## HfPtS2Se2, two-dimensional crystal, biaxial in-plane strain ε = +3.2%
PBE0@PBE results
remark: doubtful
EA: 4.8 eV

## rock salt columbium carbide
GGA-PBEsol results
D_calc: 7.908 g/cc
average nearest-neighbour interatomic distance: 2.225 Å
cell length a: 4.450 Å
Nb-site bond length averaged over the 6 nearest neighbours: 2.225 Å
experiment: density 7.6 g/cm³ (given as specific gravity), a = 4.461 Å (γ, fcc (rock-salt))

## Mn4SiGe3 (R3)
GGA-PBE results
cell length a: 6.685 Å
unit-cell parameter c: 8.090 Å
D_calc: 7.410 g/cc
average nearest-neighbour interatomic distance: 2.393 Å
minimum distance from Ge to its nearest neighbors: 2.410 Å
distance from Ge to its farthest first-shell neighbor: 2.940 Å

## Al4P3As (Amm2)
HSE06@PBE results
calculated VBM–CBM gap: 2.1 eV

## AlTaO4 (aluminum orthotantalate) (P-4m2), at p = 4.5 GPa
LDA results
calculated smallest direct gap: 2.858 eV

## MnGeO3 (R3c), at 2.5 GPa
r²SCAN results
remark: not the ground state
maximum site-projected spin moment: 4.528 μB
experiment: MnGeO3 (orthopyroxene (enstatite type), Pbca) at ambient pressure: ordered moment 4.27 μB (for Mn, 1.1 K, second Mn sublattice, neutron diffraction)

## CaAl2Si2 (P-3m1), +3% (0001) biaxial strain
GGA-PBE results
cell length a: 4.283 Å
unit-cell parameter c: 6.955 Å
D_calc: 2.258 g/cc
average nearest-neighbour interatomic distance: 2.671 Å
minimum distance from Si to its nearest neighbors: 2.568 Å
distance from Si to its farthest first-shell neighbor: 2.587 Å
experiment: unstrained CaAl2Si2 (trigonal CaAl2Si2-type, P-3m1): a = 4.137, c = 7.131 Å (298 K, single crystal X-ray diffraction)

## Ti3Ni12Ga (P-6m2)
GGA-PBE results
formation energy: -0.4 eV per atom

## MgSnSSe (P-6m2), at p = 4.5 GPa
LDA results
calculated VBM–CBM gap: 0.0 eV

## Zr2CoAg (Amm2), -1% (010) biaxial strain
LDA results
DOS near EF (about ±0.2 eV): 0.897 states/eV per atom
average Fermi velocity: 2.210 10⁵ m/s

## Ba2LaSbO6 (R-3)
GGA-PBEsol results
D_calc: 6.546 g/cc
average nearest-neighbour interatomic distance: 2.194 Å
cell length a: 6.125 Å
unit-cell parameter c: 14.79 Å
La-site bond length averaged over the 6 nearest neighbours: 2.343 Å

## InAl5As6 (P3m1)
RPBE results
V/N: 25 A^3/atom

## YAgSTe (Pmm2), +1% biaxial strain in the (001) plane
GGA-PBEsol results
elastic strain energy: 1.254 meV/atom
half-trace of the in-plane stress tensor (compression negative): 0.938 GPa

## Ba2ZnMoO6 (Fm-3m)
HSE results
calculated VBM–CBM gap: 3.5 eV

## Pt3Ni3Sb2 (P-4m2)
r2SCAN+rVV10 results
calculated VBM–CBM gap: 0.0 eV

## TiHfS2Se2 (P3m1)
rev-vdW-DF2 results
V/N: 22 A^3/atom